Relaxed structures from a DFT study of interstitial Cl in ZrSiO4 (I41/amd)

They can include metastable forms and reference structures, such as a clean host or a free molecule. Learned potentials proposed many of the starting structures, and made any amorphous part.

A periodic cell (ClO168Si42Zr42, atomic moments summing to 0.9 μB), relaxed in r2SCAN:
253
Lattice="-13.2452 0 5.988 -6.6226 -13.2452 0 3.3113 3.3113 14.9701" pbc="T T T"
O -4.514 -8.258 0.306
Si -3.299 -4.969 0.738
O -6.627 -12.809 1.169
O -6.621 -10.368 1.169
O -9.943 -12.816 1.816
O -3.298 -6.184 1.816
O -3.301 -3.748 1.809
Si -6.626 -11.589 2.24
Si -6.607 -4.972 2.242
Zr -3.325 -1.657 2.24
O -7.827 -8.275 2.668
O -5.388 -8.275 2.663
O -5.415 -1.666 2.668
O -1.231 -1.663 2.673
O -12.033 -11.607 3.319
O -7.845 -11.594 3.313
O -7.821 -4.963 3.319
O -5.387 -4.967 3.311
Zr -9.939 -11.587 3.738
Si -6.607 -8.272 3.737
Zr -3.299 -4.963 3.736
Si -6.635 -1.664 3.739
Zr -9.897 -4.957 3.77
O -9.889 -9.502 4.178
O -9.954 -7.06 4.162
O -3.3 -7.052 4.163
O -9.898 -2.87 4.175
O -3.334 -2.876 4.154
O -3.336 -0.434 4.158
O -6.617 -9.488 4.81
O -13.176 -7.067 4.774
O -6.609 -7.05 4.807
O -6.635 -2.88 4.814
O -6.643 -0.443 4.811
O -0.008 -0.436 4.805
O -13.267 -9.516 4.857
Zr -13.255 -11.6 5.247
Zr -6.641 -11.573 5.228
Si -9.924 -8.277 5.241
Zr -6.602 -4.964 5.237
Si -9.94 -1.651 5.242
Si -3.344 -1.656 5.224
Zr -13.221 -4.954 5.266
O -8.734 -11.581 5.649
O -17.783 -11.587 5.662
O -15.345 -11.593 5.662
O -11.168 -11.582 5.662
O -11.129 -4.982 5.707
O -8.692 -4.973 5.675
O -4.52 -4.965 5.658
O -2.081 -4.939 5.665
O -15.323 -8.258 6.295
O -11.142 -8.29 6.314
O -8.704 -8.254 6.312
O -4.527 -8.271 6.307
O -11.163 -1.66 6.311
O -4.564 -1.656 6.297
O -2.129 -1.659 6.291
O -8.727 -1.644 6.32
Si -16.564 -11.586 6.734
Si -9.946 -11.584 6.73
Zr -13.233 -8.286 6.733
Zr -6.617 -8.266 6.732
Si -3.303 -4.959 6.734
Zr -13.259 -1.653 6.741
Zr -6.648 -1.657 6.735
Si -9.906 -4.972 6.758
O -0.079 0.499 7.095
O -13.251 -10.374 7.172
O -6.625 -10.336 7.165
O -13.235 -6.193 7.165
O -6.607 -6.179 7.16
O -13.238 -3.751 7.175
O -6.618 -3.742 7.162
O -6.634 0.432 7.161
O -16.557 -10.362 7.8
O -9.929 -10.369 7.807
O -9.906 -6.188 7.831
O -3.306 -6.182 7.802
O -9.911 -3.747 7.822
O -3.325 -3.742 7.807
O -9.945 0.441 7.806
O -3.34 0.441 7.8
Si -13.254 -11.595 8.237
Si -6.637 -11.571 8.218
Zr -16.545 -8.271 8.223
Zr -9.928 -8.28 8.235
Zr -3.312 -8.269 8.231
Si -13.231 -4.975 8.242
Si -6.615 -4.962 8.233
Zr -9.952 -1.653 8.232
Zr -3.375 -1.652 8.218
O -1.337 -1.601 8.623
O -14.459 -8.282 8.652
O -12.02 -8.285 8.654
O -7.841 -8.268 8.66
O -5.398 -8.267 8.658
O -12.037 -1.663 8.658
O -7.87 -1.653 8.666
O -5.44 -1.654 8.658
O -18.652 -11.586 9.298
O -14.474 -11.598 9.307
O -12.034 -11.594 9.309
O -14.453 -4.969 9.311
O -12.012 -4.971 9.317
O -7.833 -4.964 9.305
O -5.398 -4.963 9.308
O -1.224 1.654 9.304
O 1.213 1.653 9.288
Zr -16.566 -11.58 9.723
Si -13.239 -8.28 9.725
Si -6.62 -8.271 9.727
Zr -9.92 -4.971 9.743
Zr -3.311 -4.961 9.728
Si -13.256 -1.664 9.731
Si -6.651 -1.655 9.736
Si -0.137 -1.561 9.698
Zr -3.32 1.652 9.726
O -16.556 -9.491 10.147
O -9.962 -0.429 10.148
O -9.936 -9.502 10.154
O -9.937 -7.062 10.162
O -3.313 -7.061 10.152
O -9.946 -2.876 10.157
O -3.338 -2.874 10.16
O -3.338 -0.432 10.158
O -13.245 -9.498 10.801
O -6.62 -9.493 10.797
O -13.234 -7.059 10.792
O -6.621 -7.056 10.803
O -13.247 -2.877 10.813
O -6.639 -2.874 10.807
O -0.249 -2.825 10.757
O -6.636 -0.435 10.805
O -0.039 -0.409 10.833
Si -16.554 -8.273 11.221
Si -9.935 -8.284 11.228
Si -3.316 -8.28 11.225
Zr -13.23 -4.964 11.236
Zr -6.611 -4.968 11.225
Si -3.323 -1.653 11.229
Si -9.952 -1.65 11.212
Zr -6.628 1.653 11.226
Zr -0.008 1.673 11.23
O -17.788 -11.571 11.647
O -15.345 -11.575 11.646
O -8.696 -4.986 11.638
O -2.088 -4.983 11.646
O 2.09 1.637 11.644
O -11.133 -4.959 11.684
O -4.525 -4.966 11.652
O -4.539 1.657 11.65
O -2.097 1.654 11.652
O -15.336 -8.281 12.294
O -11.153 -8.281 12.303
O -8.714 -8.292 12.299
O -4.538 -8.276 12.294
O -11.158 -1.651 12.307
O -4.542 -1.661 12.303
O -8.727 -1.627 12.281
O -2.112 -1.63 12.316
Si -16.566 -11.558 12.711
Zr -13.25 -8.285 12.718
Zr -6.623 -8.276 12.724
Si -9.892 -4.964 12.736
Si -3.304 -4.969 12.722
Zr -6.619 -1.655 12.726
Zr -13.304 -1.615 12.711
Zr 0.001 -1.646 12.71
Si -3.319 1.648 12.72
O -13.257 -10.373 13.149
O -6.626 -10.37 13.146
O -13.295 -6.193 13.102
O -6.6 -6.192 13.143
O -6.627 0.439 13.141
O -6.62 -3.752 13.155
O -13.193 -3.736 13.214
O 0.004 0.437 13.156
O -16.561 -10.358 13.8
O -9.941 -10.379 13.794
O -9.885 -6.197 13.8
O -3.303 -6.188 13.792
O -9.806 -3.745 13.8
O -3.297 -3.747 13.789
O -3.323 0.432 13.796
O -9.938 0.461 13.78
Zr -9.935 -1.59 14.144
Zr -9.937 -8.303 14.215
Zr -3.317 -8.276 14.218
Si -13.25 -5.018 14.219
Si -6.59 -4.978 14.219
Zr -3.311 -1.659 14.219
Si -6.633 1.652 14.22
Si -0.007 1.658 14.223
O -12.22 -1.311 14.534
O -14.469 -8.28 14.644
O -12.031 -8.285 14.647
O -7.843 -8.282 14.646
O -5.405 -8.282 14.641
O -5.403 -1.66 14.646
O -1.206 -1.663 14.632
O -7.833 -1.625 14.604
O -12.056 -5.247 15.287
O -14.478 -4.986 15.284
O -7.794 -5.031 15.308
O -5.372 -4.966 15.289
O -7.855 1.648 15.292
O -5.414 1.647 15.292
O -1.231 1.653 15.289
O 1.207 1.67 15.301
Si -13.252 -8.292 15.718
Si -6.622 -8.284 15.717
Zr -9.847 -5.078 15.739
Zr -3.292 -4.967 15.713
Si -6.63 -1.658 15.712
Zr -3.323 1.639 15.715
Zr -9.942 1.653 15.722
Cl -11.156 -2.955 15.911
O -16.558 -9.506 16.147
O -9.942 -9.528 16.144
O -9.936 -7.116 16.124
O -3.297 -2.88 16.14
O -9.876 -0.483 16.115
O -3.303 -0.444 16.138
O -9.139 -2.967 16.565
O -13.251 -9.516 16.786
O -13.291 -7.095 16.82
O -6.597 -7.07 16.794
O -6.586 -2.875 16.794
O -6.627 -0.439 16.786
Si -9.94 -8.317 17.222
Zr -13.26 -5.009 17.198
Zr -6.599 -4.981 17.224
Zr -6.629 1.644 17.217
Si -9.784 -1.609 17.293
O -11.131 -5.046 17.648
O -8.724 1.636 17.65
O -4.54 1.645 17.634
O -8.675 -5.205 17.677
O -15.347 -8.287 18.29
O -11.164 -8.291 18.285
O -11.071 -1.636 18.315
O -8.649 -1.396 18.429
Zr -13.258 -8.286 18.716
Si -9.908 -5.02 18.718
Si -9.946 1.655 18.722
O -13.249 -6.184 19.13
O -13.212 -3.747 19.092
O -6.638 2.875 19.137
O -9.974 0.465 19.828
O -9.945 2.887 19.778
Si -13.228 -4.952 20.189
O -12.016 -1.665 20.623

A periodic cell (ClO168Si42Zr42, charge +2, atomic moments summing to 0.9 μB), relaxed in r2SCAN:
253
Lattice="-13.2452 0 5.988 -6.6226 -13.2452 0 3.3113 3.3113 14.9701" pbc="T T T"
O -4.543 -8.181 0.374
Si -3.313 -4.921 0.735
O -6.422 -12.888 0.931
O -6.373 -10.26 1.074
O -10.081 -12.798 1.839
O -3.309 -6.141 1.827
O -3.317 -3.724 1.823
Cl -7.439 -12.404 2.243
Si -5.304 -10.261 2.247
Si -6.612 -4.948 2.244
Zr -3.321 -1.642 2.247
O -7.817 -8.263 2.622
O -1.22 -1.799 2.656
O -5.401 -1.655 2.678
O -5.384 -8.66 2.773
O -12.081 -11.564 3.346
O -7.833 -4.964 3.31
O -5.389 -4.941 3.309
O -5.3 -11.332 3.418
O -7.923 -11.375 3.564
Zr -9.93 -4.964 3.733
Si -6.623 -1.648 3.746
Zr -10.036 -11.563 3.8
Si -6.719 -8.303 3.793
Zr -3.309 -4.907 3.764
O -3.326 -7.063 4.143
O -9.955 -9.477 4.183
O -9.91 -7.055 4.158
O -9.915 -2.88 4.157
O -3.324 -2.852 4.178
O -3.281 -0.416 4.171
O -13.254 -9.506 4.827
O -13.251 -7.081 4.819
O -6.559 -7.038 4.753
O -6.623 -2.866 4.819
O -6.631 -0.428 4.82
O -0.003 -0.42 4.787
O -6.714 -9.477 4.891
Si -9.923 -8.257 5.249
Zr -13.236 -5.004 5.23
Zr -6.625 -4.942 5.23
Si -9.915 -1.661 5.224
Zr -13.265 -11.594 5.259
Zr -6.647 -11.587 5.303
Si -3.307 -1.631 5.25
O -17.773 -11.687 5.589
O -11.179 -11.578 5.691
O -8.736 -11.591 5.738
O -15.339 -11.527 5.728
O -11.15 -4.988 5.656
O -8.711 -4.973 5.656
O -4.532 -4.957 5.654
O -2.098 -4.958 5.655
O -15.35 -8.297 6.336
O -11.142 -8.264 6.317
O -4.528 -8.32 6.275
O -8.703 -8.249 6.318
O -11.135 -1.681 6.296
O -8.711 -1.638 6.316
O -4.532 -1.63 6.314
O -2.09 -1.645 6.321
Si -16.602 -11.686 6.689
Zr -13.197 -8.291 6.721
Si -9.931 -4.979 6.729
Si -3.316 -4.963 6.732
Zr -13.226 -1.761 6.683
Zr -6.619 -1.655 6.745
Si -9.964 -11.585 6.779
Zr -6.613 -8.275 6.764
O -6.624 -6.185 7.136
O -13.221 -3.804 7.14
O -13.238 -10.363 7.179
O -6.61 -10.378 7.184
O -13.258 -6.225 7.167
O -6.635 -3.745 7.152
O -6.635 0.441 7.175
O 0 0.429 7.171
O -16.95 -10.348 7.703
O -9.961 -10.359 7.836
O -9.934 -6.191 7.809
O -3.32 -6.192 7.789
O -9.936 -3.755 7.798
O -3.319 -3.745 7.804
O -3.35 0.439 7.84
O -9.931 0.462 7.858
Si -13.237 -11.586 8.245
Zr -9.916 -8.276 8.248
Zr -3.305 -8.281 8.222
Zr -16.405 -8.123 8.234
Si -13.245 -5.002 8.236
Si -6.634 -4.969 8.219
Zr -9.938 -1.694 8.226
Zr -3.314 -1.65 8.242
Si 0.005 1.643 8.252
O -5.397 -8.277 8.648
O -12.027 -1.658 8.637
O -14.424 -8.282 8.656
O -12.005 -8.283 8.661
O -7.829 -8.281 8.66
O -7.856 -1.651 8.662
O -5.413 -1.654 8.658
O -1.224 -1.657 8.662
O -12.034 -11.595 9.329
O -14.482 -11.543 9.293
O -14.472 -4.98 9.299
O -12.03 -4.983 9.306
O -7.852 -4.975 9.293
O -5.415 -4.971 9.286
O -1.22 1.646 9.314
O 1.228 1.642 9.312
Si -13.201 -8.284 9.747
Si -6.611 -8.283 9.735
Zr -9.94 -4.984 9.727
Zr -3.326 -4.962 9.705
Si -13.245 -1.667 9.718
Si -6.632 -1.651 9.731
Si -0.004 -1.659 9.733
Zr -3.303 1.657 9.743
Zr -16.467 -11.686 9.877
O -16.465 -9.504 10.104
O -3.327 -7.056 10.133
O -9.945 -2.898 10.148
O -9.924 -9.5 10.167
O -9.929 -7.066 10.157
O -3.319 -2.871 10.152
O -9.939 -0.474 10.181
O -3.311 -0.432 10.161
O -13.232 -9.506 10.808
O -6.613 -9.503 10.801
O -13.24 -7.058 10.802
O -6.62 -7.06 10.799
O -13.227 -2.87 10.812
O -6.629 -2.87 10.802
O -6.643 -0.425 10.799
O 0 -0.442 10.811
Si -16.54 -8.3 11.207
Si -9.931 -8.281 11.236
Si -3.331 -8.276 11.201
Zr -13.241 -4.96 11.229
Zr -6.643 -4.967 11.207
Si -9.94 -1.706 11.246
Si -3.315 -1.653 11.226
Zr 0.01 1.652 11.23
Zr -6.575 1.655 11.252
O -8.726 -4.973 11.647
O -4.555 -4.951 11.613
O -2.103 -4.952 11.631
O -17.748 -11.626 11.692
O -15.314 -11.628 11.695
O -11.161 -4.976 11.65
O -4.514 1.666 11.663
O -2.079 1.661 11.659
O -15.331 -8.278 12.286
O -11.153 -8.278 12.305
O -8.713 -8.278 12.306
O -4.543 -8.276 12.286
O -11.158 -1.673 12.312
O -8.717 -1.679 12.307
O -2.096 -1.651 12.303
O -4.535 -1.638 12.298
Zr -13.237 -8.274 12.729
Zr -6.635 -8.278 12.725
Si -9.943 -4.975 12.723
Si -3.338 -4.951 12.671
Zr -13.247 -1.664 12.729
Zr -6.627 -1.66 12.724
Zr 0.003 -1.649 12.721
Si -3.292 1.673 12.733
Si -9.918 1.633 12.774
O -6.619 -10.364 13.148
O -13.254 -6.185 13.144
O -6.64 -6.188 13.136
O -13.254 -3.749 13.148
O -6.647 -3.749 13.139
O -13.232 -10.373 13.151
O -6.596 0.432 13.153
O 0.018 0.439 13.157
O -16.538 -10.376 13.81
O -9.921 -10.359 13.808
O -9.945 -6.191 13.799
O -3.351 -6.157 13.754
O -9.944 -3.758 13.798
O -3.35 -3.724 13.752
O -9.916 0.414 13.83
O -3.304 0.451 13.799
Zr -9.933 -8.272 14.229
Zr -3.32 -8.299 14.155
Si -13.257 -4.968 14.221
Si -6.676 -4.97 14.201
Zr -9.935 -1.678 14.238
Zr -3.311 -1.605 14.202
Si -6.608 1.653 14.226
Si 0.008 1.666 14.222
O -14.469 -8.274 14.638
O -12.03 -8.27 14.647
O -7.84 -8.248 14.642
O -7.835 -1.664 14.644
O -5.39 -1.676 14.649
O -1.223 -1.64 14.645
O -5.392 -8.277 14.676
O -12.029 -1.663 14.651
O -14.477 -4.969 15.289
O -12.042 -4.969 15.298
O -7.868 -4.975 15.298
O -5.444 -4.968 15.267
O -7.829 1.651 15.292
O -5.39 1.658 15.299
O -1.214 1.65 15.294
O 1.228 1.693 15.297
Zr -3.409 -4.87 15.572
Si -13.253 -8.274 15.714
Si -6.638 -8.269 15.733
Zr -9.959 -4.975 15.716
Si -6.617 -1.664 15.715
Zr -9.923 1.638 15.727
Zr -3.302 1.67 15.73
O -16.564 -9.504 16.134
O -9.94 -2.894 16.146
O -9.929 -0.458 16.15
O -3.315 -0.433 16.131
O -9.949 -9.493 16.158
O -9.958 -7.057 16.152
O -3.262 -2.882 16.162
O -13.256 -9.494 16.786
O -13.26 -7.056 16.793
O -6.624 -7.052 16.812
O -13.252 -2.877 16.798
O -6.615 -2.887 16.785
O -6.614 -0.445 16.788
Si -9.973 -8.273 17.224
Zr -13.26 -4.96 17.216
Zr -6.662 -4.967 17.22
Si -9.933 -1.675 17.219
Zr -6.609 1.65 17.205
O -8.728 -4.976 17.645
O -11.146 1.616 17.621
O -8.699 1.621 17.622
O -4.525 1.657 17.639
O -11.174 -4.986 17.651
O -15.355 -8.263 18.26
O -11.187 -8.274 18.306
O -11.15 -1.679 18.295
O -8.71 -1.684 18.288
Zr -13.265 -8.277 18.681
Si -9.95 -4.985 18.711
Si -9.924 1.621 18.682
O -13.249 -3.742 19.149
O -6.597 2.877 19.129
O -13.301 -6.186 19.171
O -9.934 2.855 19.716
O -9.923 0.406 19.768
Si -13.275 -4.952 20.227
O -12.02 -1.65 20.641

A periodic cell (ClO168Si42Zr42, charge +4, atomic moments summing to 0.9 μB), relaxed in r2SCAN:
253
Lattice="-13.2452 0 5.988 -6.6226 -13.2452 0 3.3113 3.3113 14.9701" pbc="T T T"
O -4.553 -8.188 0.384
Si -3.313 -4.944 0.734
O -6.392 -10.272 1.074
O -6.724 -12.78 1.281
O -10.005 -12.777 1.811
O -3.307 -6.156 1.831
O -3.316 -3.743 1.824
Si -6.611 -4.944 2.245
Zr -3.359 -1.704 2.24
Si -5.321 -10.277 2.25
Cl -7.618 -12.69 2.504
O -7.826 -8.263 2.612
O -1.183 -1.808 2.666
O -5.403 -1.633 2.682
O -5.396 -8.683 2.781
O -7.869 -11.308 3.069
O -12.109 -11.593 3.336
O -7.831 -4.964 3.313
O -5.387 -4.946 3.31
O -5.34 -11.386 3.399
Zr -9.929 -4.953 3.74
Si -6.632 -1.645 3.748
Zr -10.139 -11.525 3.77
Si -6.734 -8.319 3.787
Zr -3.311 -4.93 3.771
O -9.922 -7.057 4.147
O -3.334 -7.08 4.141
O -3.229 -0.397 4.124
O -9.917 -9.486 4.165
O -9.93 -2.872 4.176
O -3.317 -2.841 4.16
O 0.006 -0.406 4.739
O -13.251 -9.524 4.818
O -6.769 -9.537 4.845
O -13.256 -7.095 4.819
O -6.562 -7.07 4.762
O -6.617 -2.866 4.816
O -6.638 -0.422 4.818
Si -9.917 -8.257 5.238
Zr -13.238 -5.026 5.217
Zr -6.625 -4.95 5.226
Si -9.919 -1.65 5.24
Si -3.281 -1.612 5.229
Zr -13.303 -11.6 5.275
Zr -6.557 -11.58 5.358
O -8.7 -11.594 5.581
O -4.531 -4.958 5.648
O -17.853 -11.763 5.661
O -11.162 -11.579 5.667
O -15.385 -11.53 5.722
O -11.155 -4.987 5.659
O -8.712 -4.976 5.655
O -2.099 -4.961 5.651
O -15.358 -8.317 6.336
O -11.141 -8.285 6.298
O -4.545 -8.348 6.265
O -8.696 -8.244 6.303
O -11.146 -1.639 6.315
O -8.711 -1.643 6.326
O -4.513 -1.6 6.284
O -2.061 -1.641 6.295
Si -16.63 -11.707 6.704
Si -9.893 -11.587 6.709
Zr -13.203 -8.305 6.715
Si -9.932 -4.984 6.728
Si -3.316 -4.962 6.729
Zr -13.211 -1.846 6.712
Zr -6.605 -1.66 6.735
Zr -6.618 -8.261 6.763
O -6.624 -6.185 7.132
O -13.224 -3.828 7.145
O -6.63 -3.746 7.144
O -13.246 -10.377 7.167
O -6.589 -10.391 7.179
O -13.26 -6.242 7.163
O -6.641 0.439 7.163
O 0.023 0.435 7.163
O -16.969 -10.367 7.714
O -9.886 -10.366 7.775
O -9.935 -6.199 7.804
O -3.326 -6.19 7.785
O -9.942 -3.757 7.796
O -3.315 -3.735 7.792
O -3.27 0.444 7.78
O -9.926 0.452 7.879
Si -13.226 -11.594 8.241
Zr -9.917 -8.281 8.232
Zr -3.311 -8.277 8.223
Zr -16.409 -8.139 8.233
Si -13.247 -5.036 8.243
Si -6.634 -4.967 8.215
Zr -9.902 -1.704 8.237
Zr -3.303 -1.645 8.226
Si 0.029 1.638 8.268
O -12.007 -8.305 8.647
O -7.83 -8.288 8.649
O -5.404 -8.278 8.643
O -12.015 -1.671 8.634
O -5.398 -1.643 8.641
O -14.428 -8.298 8.653
O -7.837 -1.653 8.661
O -1.21 -1.653 8.661
O -14.47 -11.554 9.291
O -12.009 -11.6 9.305
O -14.475 -4.986 9.301
O -12.029 -4.996 9.306
O -7.854 -4.972 9.288
O -5.416 -4.968 9.281
O -1.199 1.646 9.316
O 1.244 1.64 9.332
Zr -9.905 -11.588 9.717
Si -13.202 -8.303 9.739
Si -6.616 -8.283 9.729
Zr -9.937 -4.995 9.728
Zr -3.329 -4.95 9.7
Si -13.197 -1.725 9.746
Si 0.002 -1.657 9.746
Si -6.609 -1.648 9.727
Zr -16.445 -11.694 9.874
O -16.479 -9.525 10.103
O -9.934 -9.507 10.142
O -9.94 -7.074 10.147
O -3.338 -7.044 10.139
O -3.315 -2.859 10.141
O -3.302 -0.422 10.138
O -9.943 -2.899 10.152
O -9.938 -0.476 10.189
O -13.234 -9.52 10.803
O -6.616 -9.499 10.805
O -13.242 -7.076 10.794
O -6.629 -7.062 10.795
O -13.197 -2.893 10.841
O -6.615 -2.867 10.795
O -6.628 -0.423 10.795
O 0.01 -0.437 10.821
Si -16.551 -8.318 11.205
Si -9.947 -8.292 11.221
Si -3.345 -8.26 11.203
Zr -13.239 -4.997 11.239
Zr -6.643 -4.959 11.2
Si -3.309 -1.639 11.214
Zr 0.019 1.653 11.249
Si -9.936 -1.709 11.255
Zr -6.557 1.648 11.255
O -11.161 -4.983 11.65
O -8.726 -4.974 11.645
O -4.559 -4.939 11.61
O -2.109 -4.934 11.63
O -17.73 -11.617 11.707
O -15.303 -11.631 11.694
O -4.503 1.666 11.652
O -2.067 1.671 11.655
O 2.103 1.683 11.689
O -15.343 -8.287 12.283
O -11.165 -8.29 12.298
O -8.728 -8.286 12.29
O -4.55 -8.262 12.305
O -11.161 -1.663 12.313
O -8.714 -1.682 12.312
O -4.528 -1.624 12.29
O -2.093 -1.637 12.297
Zr -13.254 -8.288 12.728
Zr -6.663 -8.272 12.698
Si -9.943 -4.974 12.722
Si -3.343 -4.924 12.663
Zr -6.62 -1.658 12.721
Zr 0.002 -1.654 12.726
Si -3.283 1.68 12.723
Zr -13.235 -1.694 12.766
Si -9.889 1.635 12.791
O -13.257 -6.197 13.143
O -6.647 -6.193 13.138
O -6.644 -3.746 13.134
O -13.24 -10.377 13.156
O -6.605 -10.346 13.175
O -13.255 -3.762 13.16
O -6.598 0.434 13.158
O 0.025 0.447 13.171
O -3.354 -6.14 13.743
O -16.527 -10.375 13.824
O -9.921 -10.356 13.806
O -9.944 -6.192 13.798
O -9.951 -3.756 13.797
O -3.356 -3.712 13.757
O -9.908 0.417 13.842
O -3.297 0.462 13.797
Zr -3.348 -8.216 14.139
Zr -9.966 -8.271 14.215
Si -13.262 -4.985 14.227
Si -6.68 -4.966 14.194
Zr -9.923 -1.67 14.246
Zr -3.31 -1.595 14.196
Si -6.617 1.651 14.234
Si 0.019 1.672 14.235
O -14.48 -8.275 14.641
O -12.044 -8.275 14.65
O -7.859 -8.257 14.622
O -7.832 -1.652 14.647
O -5.385 -1.661 14.65
O -1.223 -1.648 14.645
O -5.375 -8.234 14.727
O -12.025 -1.661 14.659
O -14.482 -4.978 15.292
O -12.047 -4.98 15.303
O -7.872 -4.959 15.294
O -5.45 -4.976 15.266
O -7.833 1.65 15.312
O -5.397 1.662 15.303
O -1.206 1.658 15.309
O 1.234 1.68 15.33
Zr -3.414 -4.853 15.576
Si -13.268 -8.273 15.718
Si -6.672 -8.225 15.702
Zr -9.97 -4.969 15.713
Si -6.612 -1.642 15.714
Zr -3.322 1.672 15.717
Zr -9.916 1.653 15.76
O -16.575 -9.489 16.143
O -9.938 -2.886 16.148
O -3.306 -0.425 16.135
O -9.964 -9.494 16.154
O -9.97 -7.057 16.152
O -3.265 -2.879 16.166
O -9.927 -0.438 16.172
O -13.269 -9.489 16.797
O -13.273 -7.06 16.803
O -6.714 -7.041 16.81
O -13.251 -2.877 16.805
O -6.612 -2.869 16.783
O -6.617 -0.432 16.798
Si -10.017 -8.274 17.214
Zr -13.268 -4.962 17.218
Zr -6.672 -4.924 17.205
Si -9.932 -1.668 17.223
Zr -6.617 1.658 17.221
O -8.731 -4.981 17.645
O -4.53 1.658 17.64
O -11.182 -4.994 17.652
O -8.705 1.694 17.679
O -15.38 -8.253 18.284
O -11.209 -8.273 18.314
O -11.147 -1.678 18.303
O -8.711 -1.685 18.295
Zr -13.286 -8.281 18.686
Si -9.957 -4.996 18.708
Si -9.926 1.687 18.747
O -6.594 2.886 19.145
O -13.337 -6.204 19.187
O -13.25 -3.752 19.154
O -9.919 0.425 19.79
O -9.945 2.884 19.865
Si -13.287 -4.962 20.232
O -12.016 -1.655 20.645
